Simulation summary

Sn3GeO8 [R-3] / DFT (r2SCAN) / volume per atom: 10.4 Å³ per atom
SrCaMg4Al2Sn2 [Amm2] / BEEF-vdW / E_f: -0.27 eV/atom
PtSnSeS2 [C2/m], (010)-plane biaxial strain: -1.5% / DFT-LDA (remark: doubtful: the step to a band edge, which was taken from another method's bands, may not hold here) / theoretical energy gap: 0.89 eV
LiCuGa2Se4 [I-42m] / mBJ / theoretical minimum direct band gap: 1.254 eV
Ti4CO [P2/m] / rev-vdW-DF2 / volume per atom: 12.5 Å³ per atom
GaBNSb [Pmc21] / PET-OMat-S (machine-learned potential) / volume per atom: 17.0 Å³ per atom
YMnAl2 [Cmcm] / PET-OMat-S (machine-learned potential) / incompressibility: 68 GPa
PbSn2SSe2 [P-3m1] / TM (remark: doubtful: the cell isn't fully relaxed) / E_f: -0.49 eV/atom
SnGeSiO6 [P312] / hybrid DFT (HSE06) / incompressibility: 252 GPa
CsKCu2Cd2S4 [Cmm2] / LDA+U / volume per atom: 23.5 Å³ per atom
Na2Li4AcScP4 [C2/m] / hybrid DFT (HSE06) / ρ: 3.561 g cm⁻³ / mean nearest-neighbour distance: 2.594 angstrom / lattice parameter a: 15.80 angstrom / b: 4.243 angstrom / c-axis lattice parameter: 7.368 angstrom / lattice parameter β (conventional cell): 117.5 °
SrIn2SnO6 [R3] / DFT (PBEsol) / theoretical minimum direct band gap: 1.611 eV
GaAl2B2N5 [R3m], (0001)-plane biaxial strain: -1.5% / PET-OMat-S (machine-learned potential) / volume per atom: 8.8 Å³ per atom
NaCuAl2Se4 [I-4] / DFT (r2SCAN) (remark: doubtful) / hole effective mass (harmonic mean over directions): 1.007 m₀
NbAsS [Immm] / rev-vdW-DF2 / lowest Γ-point phonon frequency excluding acoustic modes (imaginary reported as negative): -55.48 1/cm
LaRh2Zn4 [I4/mmm] / DFT (r2SCAN) / E_f: -0.42 eV/atom
Sc2InC [R3m] / PET-OMAD-S (machine-learned potential) / E_f: -0.59 eV/atom
CdZn5SSe5 [Pm] / r²SCAN+D4 / ⟨ε∞⟩: 6.288 / directionally averaged long-wavelength refractive index: 2.508
Ta2Ti2CN [Imm2] / r²SCAN+SOC / density of states N(E) averaged over approximately EF ± 0.2 eV: 0.464 states/eV per atom
Ta2NbIr [P4/mmm] / LDA+SOC (remark: doubtful: it includes the strain energy of another functional's geometry) / E_f: -0.36 eV/atom
MgBe5S2Te4 [P3m1] / DFT (PBEsol) / θD from the mean sound velocity: 318.4 K
4H-SiC, (10-10)-plane biaxial strain: -1.5% / HSE06+BSE / real part of the complex refractive index at 589 nm with excitonic effects: 2.680; vs experiment: unstrained SiC (4H, P63mc): refractive index 2.698 (at 498 nm)
B1 HfN, +3.6% shear deformation between [001] and [110] / vdW-DF3-opt2 (remark: without LO-TO splitting) / maximum zone-center phonon frequency (no LO-TO splitting): 496 1/cm
La2YCl3 [C2/m] / r²SCAN+D3(BJ) / incompressibility: 22 GPa
PbSiGe2 [C2/m] / DFT-LDA / volume per atom: 24.5 Å³ per atom
NbN [Fm-3m] / LAK (remark: doubtful: the pseudopotential, basis or grid may have caused an error) / volume per atom: 11.4 Å³ per atom; vs experiment: volume 10.47 Å³/atom (diffraction)
Pd5PtAg2 [P2/m] / DFT (r2SCAN) / lattice parameter a: 4.807 angstrom / b: 2.789 angstrom / c-axis lattice parameter: 9.364 angstrom / ρ: 12.67 g cm⁻³ / mean nearest-neighbour distance: 2.778 angstrom / lattice parameter β (conventional cell): 100.2 °
Sn3NO4F3 [R3] / WC / theoretical minimum direct band gap: 1.583 eV
MgLaAg2 [R-3m] / DFT (PBEsol) / incompressibility: 59 GPa
KPd2P2 [I4/mmm] / HISS / volume per atom: 22.0 Å³ per atom
Ge2SnS2Te [P3m1] / DFT (PBEsol) (remark: doubtful: it relaxed to a cell whose proportions differ from the given one's by over 8%; without LO-TO splitting) / maximum zone-center phonon frequency (no LO-TO splitting): 241 1/cm
TiV4W [F-43m] / DFT-LDA / volume per atom: 13.6 Å³ per atom